HfTiC2 (R-3m), -2.25% biaxial strain in the (0001) plane
functional: r2SCAN
remark: doubtful
energy relative to the unstrained cell: 21.33 meV/atom

MoTiS4 (P-4m2, tetragonal)
functional: PBEsol
volume: 17.1 Å³ per atom

AuCl (P42/ncm)
functional: rev-vdW-DF2
bulk modulus: 18 GPa

orthorhombic NaH2N, under uniaxial strain of +3% in the [001] direction
functional: PET-OMAD-S (machine-learned potential)
volume: 11.6 Å³ per atom
experimental value: unstrained NaH2N (Fddd): volume = 11.79 Å³/atom (diffraction)

In3P2As (P3m1, trigonal), -1% equibiaxial strain in (0001)
functional: LDA
strain normal to the (0001) plane: 0.574 %

La2SiGeO7 (Cm, monoclinic)
functional: AM05
remark: doubtful
hole mass (harmonic mean over directions): 1.594 m_e

HfSTe, sheet, +3.6% biaxial strain in its plane
functional: MACE-MPA-0 (machine-learned potential)
energy relative to the unstrained cell: 20.21 meV/atom
mean in-plane stress, positive in tension: 2.021 N/m

NaLaZr2O6 (P4/mmm, tetragonal)
functional: r2SCAN
formation energy: -3.43 eV per atom

Ti2GeO6 (C2, monoclinic)
functional: PBEsol
remark: without LO-TO splitting
highest zone-center phonon frequency: 953 cm⁻¹

Sn2GeSeTe2 (P3m1, trigonal)
functional: PBE
formation energy: -0.26 eV per atom

GeSiO4 (C2221), +1% biaxial strain in the (001) plane
functional: PBEsol
energy relative to the unstrained cell: 0.353 meV/atom
mean in-plane stress, positive in tension: 0.521 GPa

NiCoAl2 (P4/mmm, tetragonal), in the unit cell of RuCoAl2
functional: PBEsol
density of states within about 0.2 eV of the Fermi level: 0.515 states/eV per atom
mean Fermi velocity: 4.312 10⁵ m/s
spin polarisation near the Fermi level: 9.97 %
largest spin moment on one atom: 0.498 μB

ordered Ge0.9Sn0.1 (Imm2, orthorhombic)
functional: PBEsol
remark: doubtful
density of states within about 0.2 eV of the Fermi level: 0.030 states/eV per atom

Bi4Si3O12 (I-43d, cubic)
functional: PBEsol
calculated band gap: 3.97 eV
experimental value: optical gap = 4.35 eV (single crystal, transmission cut-off wavelength)

ordered Mg0.5Zn0.5O (R3m, rhombohedral), +1.2% equibiaxial strain in (0001)
functional: PBEsol
lowest optical phonon at the zone centre (negative if imaginary): 122.0 cm⁻¹
mean electronic relative permittivity: 3.907

HfPtS4 (P2/m), -1% biaxial strain in the (100) plane
functional: PBE+D3(BJ)
lattice constant a: 5.671 Å
lattice constant b: 3.560 Å
lattice constant c: 5.824 Å
density: 7.092 g/cm³
mean distance to the nearest neighbour: 2.442 Å
shortest distance from S to its first shell of neighbours: 2.414 Å

ScVSe2Te2 (P-6m2, hexagonal), -1% equibiaxial strain in (0001)
functional: PBE+D3(BJ)
volume: 22.7 Å³ per atom

ordered HgS0.5Se0.5 (P3m1, trigonal)
functional: PET-MAD-S 1.6 (machine-learned potential)
remark: without LO-TO splitting
highest zone-center phonon frequency: 263 cm⁻¹

HfCo3Al2 (P6/mmm, hexagonal)
functional: PBE
density of states within about 0.2 eV of the Fermi level: 0.833 states/eV per atom
spin polarisation near the Fermi level: -35.83 %
largest spin moment on one atom: 0.247 μB

face-centered cubic Ag, uniaxial strain ∥ [110]: +3.6%, transverse dimensions constant
functional: SCC-DFTB (tight binding)
remark: doubtful: the differences between the cells may be largely numerical noise or rounding
density of states within about 0.2 eV of the Fermi level: 0.347 states/eV per atom
mean Fermi velocity: 11.54 10⁵ m/s

Cd7Si (P4/mmm, tetragonal)
functional: PBE
remark: without LO-TO splitting
highest zone-center phonon frequency: 127 cm⁻¹

Sc3In2AlN6 (C2/m, monoclinic), +3% equibiaxial strain in (001)
functional: PBE
longest distance from In to its first shell of neighbours: 2.415 Å
strain normal to the (001) plane: -1.431 %

Fe7Co (Immm), -0.5% biaxial strain in the (001) plane
functional: PBEsol
lattice constant a: 2.784 Å
lattice constant b: 3.928 Å
lattice constant c: 15.90 Å
density: 8.594 g/cm³
mean distance to the nearest neighbour: 2.407 Å
shortest distance from Fe to its first shell of neighbours: 2.407 Å

AlH3 (Cmcm, orthorhombic)
functional: PBEsol
remark: doubtful: it includes the strain energy of another functional's geometry
formation energy: -0.02 eV per atom
experimental value: AlH3 (hexagonal, R-3c): formation enthalpy = -12 kJ/mol (298.15 K)